Computed values

beta-yttrium disilicate, at 3 GPa by PET-OMat-S (machine-learned potential) => volume per atom 13.0 A^3/atom [measured: Y2Si2O7 (C2/m) at ambient pressure: volume 12.91 Å³/atom (100 K, diffraction)]
RuNiCu5Al in Pmm2 by optPBE-vdW => volume per atom 12.5 A^3/atom
monoclinic SrCd2Sn2 in P2_1/m, monoclinic by HSE06 => volume per atom 28.5 A^3/atom
orthorhombic NbW in Amm2, orthorhombic, +1.6% uniaxial strain parallel to [001] by PBEsol => volume per atom 16.5 A^3/atom
FePtPdCo in I-4m2 by EAM (force field) => volume per atom 12.9 A^3/atom
tetragonal TaCo2Ni in I-4m2, tetragonal by HISS (remark: doubtful) => volume per atom 12.7 A^3/atom
monoclinic Mg3Hg3Se5Te in C2/m, monoclinic by PBEsol => volume per atom 22.7 A^3/atom
cubic Ca6In2O in Fm-3m, cubic, +1% (110) biaxial strain by HSE03 => volume per atom 28.3 A^3/atom
orthorhombic In5As3S3 in Pmm2, orthorhombic by r2SCAN => volume per atom 28.6 A^3/atom
cubic Cr2Ru in Fd-3m, cubic by r2SCAN => volume per atom 12.0 A^3/atom
orthorhombic Ta6NbMo5 in Immm, orthorhombic by HSE06 => volume per atom 16.7 A^3/atom
orthorhombic WMo2CrC4 in Amm2, orthorhombic by PBEsol => volume per atom 9.7 A^3/atom
CdI2-type nickel dioxide, -0.8% uniaxial strain parallel to [1-100] by HSE06+D3 => volume per atom 10.1 A^3/atom
monoclinic Ag2CuAu9 in C2/m, monoclinic, -0.75% (100) biaxial strain by EAM (force field) => volume per atom 16.3 A^3/atom
monoclinic Ni4In3Sn3 in P2/c, monoclinic by PET-OMat-S (machine-learned potential) => volume per atom 18.6 A^3/atom
monoclinic Ta8Nb3 in C2/m, monoclinic, at 1.5 GPa by r2SCAN => volume per atom 17.9 A^3/atom
Ba3Zn2Pb2Ge2 in Cm by PBEsol => volume per atom 30.0 A^3/atom
tetragonal Co2PtCu in P4mm, tetragonal by PBEsol => volume per atom 11.9 A^3/atom
cubic Ca6Al2O in Fm-3m, cubic by vdW-DF3-opt1 => volume per atom 25.6 A^3/atom
V2CTe in P63/mmc by PET-MAD-S 1.6 (machine-learned potential) => volume per atom 14.0 A^3/atom
MgHgSe2 in P-6m2 by PET-MAD-S 1.6 (machine-learned potential) => volume per atom 27.1 A^3/atom
C4H12F4O2Te2Sn2 in P-1 by vdW-DF3-opt1 => volume per atom 12.1 A^3/atom
LiNbO3-type zinc metagermanate in R3c, rhombohedral, at 4.5 GPa by LDA => volume per atom 9.3 A^3/atom
monoclinic CaPdAgSn2 in C2, monoclinic by PBEsol => volume per atom 23.2 A^3/atom
tetragonal Tl2GeTe in I-42d, tetragonal by PBEsol => volume per atom 34.5 A^3/atom
hexagonal MoAu2 in P6/mmm, hexagonal by PBEsol => volume per atom 16.3 A^3/atom
Hf3NbFe4 in P4/mmm by PBEsol => volume per atom 14.5 A^3/atom
monoclinic Ta2Se3 in P2_1/m, monoclinic, -0.75% (100) biaxial strain by HISS => volume per atom 19.7 A^3/atom
trigonal PdAuSb2 in P-3m1, trigonal by PBEsol => volume per atom 21.7 A^3/atom
tetragonal zinc orthotitanate (Zn2TiO4) in P4_322, tetragonal by HSE06 => volume per atom 10.9 A^3/atom [measured: volume 10.81 Å³/atom (diffraction)]
Zr2IrPd3Si4 in P-4m2 by r2SCAN => volume per atom 15.9 A^3/atom
orthorhombic Li2Ba2AsBi in Ama2, orthorhombic by HSE06 => volume per atom 30.2 A^3/atom